Calculated properties

We ran LDA on orthorhombic ZnMg2S2Se (100) in Cmc2_1, orthorhombic (11.9 Å film) and found that its electron affinity is 3.56 eV.

As measured, Ta (P-421m) has a volume of 18.41 Å³/atom (diffraction). We ran r2SCAN+D3(BJ)+SOC on hexagonal elemental tantalum in P6_3/mmc, hexagonal and found that its volume is 18.3 Å³/atom.

In experiments on SnPd2Mn (Fm-3m), the ordered moment is 4.2 μB (for Mn). We ran r2SCAN on full-Heusler SnPd2Mn and found that its density of states within about 0.4 eV of the Fermi level is 0.387 states/eV per atom, its spin polarisation near the Fermi level is -12.67 % and its largest spin moment on one atom is 4.300 μB.

When rhombohedral Zn4SSe2Te in R3m, rhombohedral is calculated with r2SCAN, the formation energy is -0.77 eV/atom.

When Ag3TeS3F in R3m is calculated with M06-HF, the computed band gap is 7.58 eV.

We ran r2SCAN on an indium-for-zinc substitution in monoclinic Ti5PtZn2 intermetallic in C2/m, monoclinic (1 in 8) and found that its substitution energy is 0.09 eV.

We ran rev-vdW-DF2 on a platinum-for-gold substitution in cubic BaAuGe (barium gold germanide) in P2_13, cubic (25% Pt) and found that its density of states within about 0.4 eV of the Fermi level is 0.482 states/eV per atom.

When tetragonal HfCoSi (hafnium cobalt silicide) in P4/nmm, tetragonal is calculated with PBEsol, the density of states within about 0.4 eV of the Fermi level is 0.665 states/eV per atom.

When tetragonal FeRhSe2 (iron rhodium selenide) in P-4m2, tetragonal is calculated with PBEsol+DMFT, the largest lasting moment of a d shell in the paramagnet is 0.758 μB and the largest instantaneous moment of a d shell is 2.101 μB.

When a neutral H interstitial in Zr5Ge4 in P63/mcm (36-atom cell) is calculated with r2SCAN+D3(BJ)-ATM, the density of states within about 0.4 eV of the Fermi level is 0.423 states/eV per atom.

We ran PBEsol on an arsenic-for-silicon substitution (site 4 of 11) in trigonal Si11C in P3m1, trigonal (2.27% As) and found that its density of states within about 0.4 eV of the Fermi level is 0.122 states/eV per atom.

When cubic Ba2RuAlO6 (barium ruthenium aluminum oxide) in Fm-3m, cubic is calculated with MACE-MPA-0 (machine-learned potential) (remark: not the ground state), the formation energy is -2.36 eV/atom.